Calculated properties

Within PBE+D3(BJ), InTe (indium monotelluride) [P-6m2] is found to have a theoretical minimum direct energy gap of 0.187 eV. Experiment gives InTe (tetragonal TlSe-type, I4/mcm) a band gap of 0.4 eV (77 K, scanning tunnelling spectroscopy). SiGeN2O [P2_1] was studied in PBE+D3(BJ), where its theoretical widest band gap in the vicinity of the Fermi level equals 3.909 eV and its theoretical highest occupied to lowest unoccupied eigenvalue gap equals 3.909 eV. The (010) surface of TaNb [Cmmm] (9.3 Å film) was studied in optB88-vdW (remark: doubtful: it includes the strain energy of another functional's geometry), where its specific surface energy equals 2.4 J/m2. La6GaAs [P4/mmm] was studied in DFT (PBE), where its a-axis lattice constant equals 4.903 Å, its c-axis length equals 9.809 Å, its density equals 6.888 g/cc, its mean nearest-neighbour (NN) spacing equals 3.446 Å and its average bond length from Ga to its 12 closest atoms equals 3.486 Å.